First-principles data

Crystal & Space group & Case & experiment & Theory & Remark & Result \\
\hline
TaSiC$_{2}$ & P6$_{3}$mc & under 5 GPa pressure & - & PBEsol & - & lattice constant a 3.178 Å; lattice constant c 10.88 Å; density 8.133 g/cm³; mean distance to the nearest neighbour 1.940 Å \\
W3VS8 & Imm2 & -0.5% uniaxial strain along [100] & - & PBE+D3(BJ) & - & lattice constant a 3.135 Å; lattice constant b 23.86 Å; lattice constant c 5.469 Å; density 6.973 g/cm³; mean distance to the nearest neighbour 2.379 Å; shortest distance from W to its first shell of neighbours 2.384 Å \\
Hf$_{2}$CaSrO$_{6}$ & P4/mmm & - & - & PBE & - & lattice constant a 4.132 Å; lattice constant c 8.262 Å; density 6.837 g/cm³; mean distance to the nearest neighbour 2.231 Å \\
Ba6SiGeO10 & I-42m & -0.5% biaxial strain in the (110) plane & - & r2SCAN & - & lattice constant a 7.306 Å; lattice constant c 11.40 Å; density 5.919 g/cm³; mean distance to the nearest neighbour 2.135 Å; shortest distance from Si to its first shell of neighbours 1.645 Å; longest distance from Si to its first shell of neighbours 1.646 Å \\
Al$_{6}$V$_{3}$Hf$_{3}$C$_{10}$ & P-3m1 & - & - & PBEsol & - & lattice constant a 3.263 Å; lattice constant c 25.96 Å; density 6.729 g/cm³; mean distance to the nearest neighbour 2.067 Å \\
HgPNI$_{2}$ & Amm2 & - & - & rev-vdW-DF2 & - & lattice constant a 4.005 Å; lattice constant b 11.05 Å; lattice constant c 7.111 Å; density 5.270 g/cm³; mean distance to the nearest neighbour 2.243 Å \\
La3YO6 & P3m1 & - & - & PBE & - & lattice constant a 3.877 Å; lattice constant c 12.22 Å; density 6.281 g/cm³; mean distance to the nearest neighbour 2.383 Å \\
MoW$_{4}$C$_{5}$ & Cm & uniaxial [010] strain of -3% & - & r2SCAN & - & lattice constant a 7.642 Å; lattice constant b 2.829 Å; lattice constant c 9.944 Å; density 14.42 g/cm³; mean distance to the nearest neighbour 2.183 Å; shortest distance from W to its first shell of neighbours 2.182 Å \\
ReO3-type tungsten trioxide & - & -1.6% (111) biaxial strain & unstrained WO3 (P21/c): density = 7.3 g/cm³; unstrained WO3 (Pm-3m): a = 3.772 Å (powder) & PBEsol & - & lattice constant a 3.792 Å; density 7.066 g/cm³; mean distance to the nearest neighbour 1.896 Å; shortest distance from W to its first shell of neighbours 1.896 Å; longest distance from W to its first shell of neighbours 1.896 Å; strain normal to the (111) plane 1.922 % \\
AlGa$_{4}$As$_{2}$Sb$_{3}$ & R3m & - & - & PBEsol & - & lattice constant a 4.209 Å; lattice constant c 51.63 Å; density 5.163 g/cm³; mean distance to the nearest neighbour 2.534 Å \\
Ni$_{2}$Pt$_{6}$DyAs$_{2}$ & C2/m & - & - & PBE & - & lattice constant a 11.90 Å; lattice constant b 4.188 Å; lattice constant c 8.814 Å; β of the conventional cell 125.4 ° \\
CoFeMn & I4mm & - & - & PBEsol & - & lattice constant a 2.788 Å; density 8.497 g/cm³; mean distance to the nearest neighbour 2.416 Å; shortest distance from Co to its first shell of neighbours 2.408 Å; longest distance from Co to its first shell of neighbours 2.432 Å \\
In6GaAs7 & R3m & -0.5% biaxial strain in the (0001) plane & - & PBE & - & lattice constant a 4.314 Å; lattice constant c 74.55 Å; density 5.320 g/cm³; mean distance to the nearest neighbour 2.630 Å; shortest distance from In to its first shell of neighbours 2.656 Å; longest distance from In to its first shell of neighbours 2.684 Å \\
Co2ZrSnH6 & Amm2 & -1.6% biaxial strain in the (001) plane & - & PBEsol & - & lattice constant a 4.422 Å; lattice constant b 3.336 Å; lattice constant c 11.26 Å; density 6.675 g/cm³; mean distance to the nearest neighbour 1.711 Å; shortest distance from H to its first shell of neighbours 1.550 Å \\
pyrite-type CdSe$_{2}$ & - & - & a = 6.615 Å (pyrite type, high-pressure phase) & PBEsol & - & lattice constant a 6.612 Å; density 6.211 g/cm³; mean distance to the nearest neighbour 2.518 Å; shortest distance from Se to its first shell of neighbours 2.380 Å; longest distance from Se to its first shell of neighbours 2.380 Å \\
Ba$_{3}$N & P6$_{3}$/mcm & - & a = 7.642, c = 7.05 Å (experimental cell) & PBEsol & - & lattice constant a 7.536 Å; density 4.171 g/cm³ \\
Pt4GeSi3 & Pmc21 & +2% uniaxial strain along [010] & - & r2SCAN & - & lattice constant a 3.594 Å; lattice constant b 12.28 Å; lattice constant c 5.638 Å; density 12.51 g/cm³; mean distance to the nearest neighbour 2.433 Å; shortest distance from Ge to its first shell of neighbours 2.492 Å \\
GaAlSc$_{8}$N$_{10}$ & R-3m & - & - & PBE & - & lattice constant a 3.163 Å; lattice constant c 76.62 Å; density 4.474 g/cm³; mean distance to the nearest neighbour 2.220 Å \\
Mn3Pt5SnSb & R-3m & - & - & PBE & - & lattice constant a 4.523 Å; lattice constant c 56.52 Å \\
AlGa$_{6}$As$_{7}$ & R3m & - & - & PBEsol & - & lattice constant a 4.007 Å; lattice constant c 68.64 Å; density 5.063 g/cm³; mean distance to the nearest neighbour 2.452 Å; shortest distance from Al to its first shell of neighbours 2.452 Å; longest distance from Al to its first shell of neighbours 2.460 Å \\
Fe$_{3}$VN & P4/mmm & -0.5% (110) biaxial strain & - & PBEsol & doubtful & lattice constant a 3.658 Å; lattice constant c 3.813 Å; density 7.564 g/cm³; mean distance to the nearest neighbour 1.994 Å; shortest distance from V to its first shell of neighbours 1.907 Å; longest distance from V to its first shell of neighbours 1.907 Å \\
Pb$_{4}$Se$_{3}$Te & C2/m & -0.75% (100) biaxial strain & - & PBEsol & - & lattice constant a 14.63 Å; lattice constant b 4.343 Å; lattice constant c 7.513 Å; density 8.426 g/cm³; mean distance to the nearest neighbour 3.065 Å; shortest distance from Se to its first shell of neighbours 3.045 Å \\
Si$_{5}$GeN$_{8}$ & Pm & +2% (001) biaxial strain & - & PBE & - & lattice constant a 7.871 Å; lattice constant b 3.014 Å; lattice constant c 7.697 Å; density 3.436 g/cm³; mean distance to the nearest neighbour 1.757 Å; shortest distance from Si to its first shell of neighbours 1.726 Å \\
Pt$_{2}$TiZrSi$_{4}$ & Pm & +0.75% (010) biaxial strain & - & PBE & - & lattice constant a 5.296 Å; lattice constant b 4.020 Å; lattice constant c 5.790 Å; density 8.643 g/cm³; mean distance to the nearest neighbour 2.572 Å; shortest distance from Pt to its first shell of neighbours 2.520 Å \\